Computed values

Measurements on SiO2 (P3221) find a volume of 12.56 Å³/atom (diffraction). Within Vashishta (force field), SiO2 (Ima2) is found to have a mean atomic volume of 17.1 A^3/atom.
Experimentally, B (R-3m) has a volume of 7.32 Å³/atom (diffraction). Within CHGNet 0.3.0 (machine-learned potential), α-B (R-3m) is found to have a mean atomic volume of 7.3 A^3/atom.
Within SevenNet-0 (machine-learned potential), Mg2SSe (P3m1) is found to have an E<sub>form</sub> of -1.32 eV atom⁻¹.
Within PBE+D3(BJ), trigonal Mo3 Re1 S6 Se2 (P3m1) ([1-100]–[11-20] shear strain: +4.5%) is found to have a density of states N(E) averaged over approximately E<sub>F</sub> ± 0.4 eV of 0.221 states/eV per atom, a strain energy E<sub>s</sub> of 8.869 meV atom⁻¹ and a shear component of the stress tensor of 3.586 GPa.
monoclinic Fe1 S8 Ti4 (C2/m) (pressurized to 5 GPa) was studied in GFN1-xTB (tight binding) (remark: doubtful: it relaxed to a cell whose proportions differ from the given one's by over 8%), where its density of states N(E) averaged over approximately E<sub>F</sub> ± 0.4 eV equals 1.697 states/eV per atom.
Within rev-vdW-DF2, Ge2InSbTe5 (P3m1) (+1.5% uniaxial strain along [1-100]) is found to have a mean atomic volume of 31.2 A^3/atom.
trigonal Cd2 F1 N1 (P-3m1) was studied in PET-MAD-S 1.6 (machine-learned potential) (remark: without LO-TO splitting), where its ω<sub>max</sub>(Γ) equals 452 cm^-1.
Within GGA-PBE, tetragonal Al2 Nb1 O8 Ta1 (I-4) is found to have a direction-averaged hole mass m<sub>h</sub> (harmonic mean) of 1.021 m_0.